How well do first-principles methods describe rutile ZnF2 (P42/mnm)?

### C11
| source | value | notes |
|---|---|---|
| GGA-PBE | 111 GPa | calculated |
| DFT-LDA | 138 GPa | calculated |
| vdW-DF2 | 109 GPa | calculated |
| PBE0 | 127 GPa | calculated |
| r²SCAN | 133 GPa | calculated |
| BLYP | 106 GPa | calculated |
| HSE | 126 GPa | calculated |
| HSEsol | 139 GPa | calculated |
| OFR2 | 122 GPa | calculated |
| revPBE+D3 | 107 GPa | calculated |
| optB88-vdW | 121 GPa | calculated |
| GGA-PBEsol | 126.5 GPa | calculated |
| optB86b-vdW | 121 GPa | calculated |
| LAK | 146 GPa | calculated |
| experiment | 125.5 GPa | - |

### Density
| source | value | notes |
|---|---|---|
| r2SCAN+rVV10 | 5.02 g/cm³ | calculated |
| r²SCAN | 4.96 g/cm³ | calculated |
| GGA-PBE | 4.69 g/cm³ | calculated |
| r2SCAN0 | 5.04 g/cm³ | calculated |
| GGA-PBEsol | 4.928 g/cm³ | calculated |
| HSE | 4.86 g/cm³ | calculated |
| experiment | 4.9 g/cm³ | tetragonal |

### Cohesive energy
| source | value | notes |
|---|---|---|
| RPA, on the r2SCAN structure | 3.42 eV/atom | calculated |
| r²SCAN | 3.67 eV/atom | calculated |
| AFQMC, on the r2SCAN structure | 3.65 eV/atom | calculated |
| AFQMC on cohesion (with the RPA's size correction) | 3.648 eV/atom | calculated |
| r2SCAN+rVV10 | 3.77 eV/atom | calculated |
| GGA-PBE | 3.44 eV/atom | calculated |
| experiment | 3.63 eV per atom | heats of formation |
| experiment | 244.8 kcal/mol, or 3.539 eV per atom | - |

### C33
| source | value | notes |
|---|---|---|
| HSEsol | 215 GPa | calculated |
| HSE06+D3 | 204 GPa | calculated |
| BEEF-vdW | 168 GPa | calculated |
| PBE0 | 201 GPa | calculated |
| r2SCAN+D4 | 208 GPa | calculated |
| vdW-DF-cx | 190 GPa | calculated |
| GGA-PBEsol | 198.7 GPa | calculated |
| vdW-DF3-opt2 | 192 GPa | calculated |
| DFT-LDA | 223 GPa | calculated |
| HSE | 199 GPa | calculated |
| B3LYP | 194 GPa | calculated |
| r²SCAN | 206 GPa | calculated |
| GGA-PBE | 179.8 GPa | calculated |
| LAK | 206 GPa | calculated |
| experiment | 192.2 GPa | - |

### Band gap
| source | value | notes |
|---|---|---|
| r²SCAN | 4.28 eV | calculated |
| GW (G₀W₀@PBE) | 6.87 eV | calculated |
| HSE | 6.11 eV | calculated |
| GGA-PBE | 3.51 eV | calculated |
| GGA-PBEsol | 3.38 eV | calculated |
| r2SCAN+D3 | 4.28 eV | calculated |
| DFT-LDA | 3.35 eV | calculated |
| GW (G₀W₀@r2SCAN) | 7.96 eV | calculated |
| AM05 | 3.57 eV | calculated |
| PBEsol+U | 4.30 eV | calculated |
| mBJ | 6.57 eV | calculated |
| vdW-DF2 | 3.35 eV | calculated |
| PBE0 | 6.86 eV | calculated |
| MS2 | 3.63 eV | calculated |
| experiment | 7.0 eV | - |

### Poisson's ratio
| source | value | notes |
|---|---|---|
| HSE | 0.34 | calculated |
| GGA-PBE | 0.343 | calculated |
| MS2 | 0.352 | calculated |
| DFT-LDA | 0.376 | calculated |
| optB88-vdW | 0.357 | calculated |
| r²SCAN | 0.358 | calculated |
| GGA-PBEsol | 0.357 | calculated |
| HSEsol | 0.348 | calculated |
| AM05 | 0.342 | calculated |
| vdW-DF-cx | 0.353 | calculated |
| PBE0 | 0.341 | calculated |
| revTPSS | 0.348 | calculated |
| revPBE | 0.329 | calculated |
| revPBE+D3 | 0.355 | calculated |
| experiment | 0.334 | rutile, 296 K, Hill average from single-crystal elastic constants, ultrasonic pulse |
| experiment | 0.341 | rutile, 298 K, Hill average of single-crystal constants, ultrasonic pulse |

### Debye temperature
| source | value | notes |
|---|---|---|
| GGA-PBE | 382.2 K | calculated |
| SevenNet-l3i5 (machine-learned potential) | 383.5 K | calculated |
| r²SCAN | 408 K | calculated |
| GGA-PBEsol | 398 K | calculated |
| experiment | 294 K | rutile, from Moessbauer effect, Zn-67 Moessbauer |
| experiment | 280 K | rutile, powder, effective value, low temperature, Mössbauer and specific heat |

### Volume
| source | value | notes |
|---|---|---|
| PET-MAD-S 1.6 (machine-learned potential) | 11.53 Å³/atom | calculated |
| revTPSS | 11.84 Å³/atom | calculated |
| r2SCAN+D4 | 11.45 Å³/atom | calculated |
| GGA-PBE | 12.2 Å³/atom | calculated |
| GGA-PBEsol | 11.61 Å³/atom | calculated |
| HSE | 11.77 Å³/atom | calculated |
| PET-MAD (a learned potential that was trained on r2SCAN), at its own relaxed structure and not DFT's | 11.53 Å³/atom | calculated |
| WC | 11.36 Å³/atom | calculated |
| r2SCAN0 | 11.34 Å³/atom | calculated |
| SevenNet-0 (machine-learned potential) | 12.23 Å³/atom | calculated |
| PBE0 | 11.74 Å³/atom | calculated |
| PBEsol, at 300 K with vibrations, on the crystal relaxed again in that | 11.74 Å³/atom | calculated |
| r2SCAN, at 300 K with vibrations | 11.66 Å³/atom | calculated |
| SevenNet-l3i5+D3(BJ) (machine-learned potential) | 12 Å³/atom | calculated |
| experiment | 11.56 Å³/atom | 293 K, diffraction |
| experiment | 11.56 Å³/atom | diffraction |

### C13
| source | value | notes |
|---|---|---|
| revTPSS | 90.1 GPa | calculated |
| DFT-LDA | 109 GPa | calculated |
| r²SCAN | 97.6 GPa | calculated |
| BLYP | 76.9 GPa | calculated |
| SCAN | 103 GPa | calculated |
| PBE0 | 89.7 GPa | calculated |
| r2SCAN+D3 | 99.5 GPa | calculated |
| GGA-PBE | 81.6 GPa | calculated |
| HSE | 88.7 GPa | calculated |
| OFR2 | 99.6 GPa | calculated |
| vdW-DF2 | 78.7 GPa | calculated |
| B3LYP | 85.3 GPa | calculated |
| vdW-DF-cx | 89.4 GPa | calculated |
| GGA-PBEsol | 94.51 GPa | calculated |
| experiment | 83 GPa | - |

### Lattice constant a
| source | value | notes |
|---|---|---|
| revPBE | 4.875 Å | calculated |
| PBE0 | 4.736 Å | calculated |
| r2SCAN0 | 4.677 Å | calculated |
| PBE+D3 | 4.759 Å | calculated |
| BLYP | 4.842 Å | calculated |
| DFT-LDA | 4.63 Å | calculated |
| r2SCAN+D4 | 4.691 Å | calculated |
| GGA-PBE | 4.801 Å | calculated |
| AM05 | 4.743 Å | calculated |
| HSE | 4.74 Å | calculated |
| GGA-PBEsol | 4.719 Å | calculated |
| r²SCAN | 4.707 Å | calculated |
| revPBE+D3 | 4.779 Å | calculated |
| vdW-DF2 | 4.834 Å | calculated |
| experiment | 4.703 Å | rutile |
| experiment | 4.711 Å | rutile |